First-principles data

InAl2P3 (space group No. 25), under uniaxial strain of +3% in the [010] direction | DFT-r2SCAN | lattice constant a 3.962 Å | lattice constant b 12.27 Å | lattice constant c 5.520 Å | density 3.239 g/cm³ | mean distance to the nearest neighbour 2.409 Å | shortest distance from P to its first shell of neighbours 2.369 Å
gallium monotelluride, sheet, at the lattice parameters of GaSe | DFT-PBEsol (remark: doubtful) | hole mass (harmonic mean over directions) 0.169 m_e
Sc2TaVO8 (space group No. 82), (001) biaxial strain, ε = -2% | DFT-PBEsol | mean electron mass 3.26 m_e
Hf2ZrS6 (space group No. 148), (0001) biaxial strain, ε = +0.75% | DFT-PBE | hole mass (harmonic mean over directions) 0.676 m_e
YGa2Al3N6 (space group P3m1) | PW91 | hole mass (harmonic mean over directions) 1.041 m_e
zinc-blende copper monobromide | PBEsol+D3(BJ) | mean electron mass 0.12 m_e; vs measured: electron mass = 0.25 m_e (cubic (Td), single crystal)
In4GaAsSb4 (space group No. 166), at 0.5 gigapascals | DFT-r2SCAN | volume 26.0 Å³/atom
InAlN2 (space group P3m1), +4.5% biaxial strain in the (0001) plane | DFT-PBEsol | lattice constant a 3.464 Å | lattice constant c 10.49 Å | density 5.170 g/cm³ | mean distance to the nearest neighbour 1.994 Å | shortest distance from In to its first shell of neighbours 2.122 Å | longest distance from In to its first shell of neighbours 2.209 Å
W2Mo (space group No. 164), (0001) biaxial strain, ε = -0.75% | DFT-PBEsol | density of states within about 0.2 eV of the Fermi level 0.494 states/eV per atom | mean Fermi velocity 8.039 10⁵ m/s | energy relative to the unstrained cell 3.121 meV/atom | mean in-plane stress, positive in tension -4.086 GPa
dilithium tungstate (space group No. 227), (001) biaxial strain, ε = +1.2% | DFT-PBEsol | density 5.720 g/cm³ | mean distance to the nearest neighbour 1.882 Å | shortest distance from O to its first shell of neighbours 1.796 Å | longest distance from O to its first shell of neighbours 1.796 Å | strain normal to the (001) plane -1.188 %
TiRu (space group No. 221), at the lattice parameters of TiFe | DFT-PBE | mean distance to the nearest neighbour 2.557 Å | mean distance from the Ru site to its 8 nearest neighbours 2.557 Å
rock-salt TaC (space group Fm-3m), +1% uniaxial strain along [111] | PET-MAD-S 1.6 (machine-learned potential) | volume 11.1 Å³/atom; vs measured: unstrained TaC (Fm-3m): volume = 11.04 Å³/atom (diffraction)